Within DFT (PBEsol), BeMg3O4 (I-42m) (remark: doubtful) is found to have an orientationally averaged effective hole mass (harmonic average) of 1.064 m_e. When unstrained CuInSe2 (I-42d) is measured, the volume is 24.24 Å³/atom (diffraction). chalcopyrite CuInSe₂ (ε_[110] = +1.6%, uniaxial) was studied in PBE+D4, where its volume equals 24.7 Å³ per atom. orthorhombic ordered Cd₀.₃₇₅Zn₀.₆₂₅ (Pmm2, no. 25) was studied in PBE+D3(BJ), where its N(E) within ~0.2 eV of EF equals 0.262 states/eV per atom. Within PBE0@PBE, SrAl2ZrO6 (I-42m) is found to have a calculated VBM–CBM gap of 5.43 eV.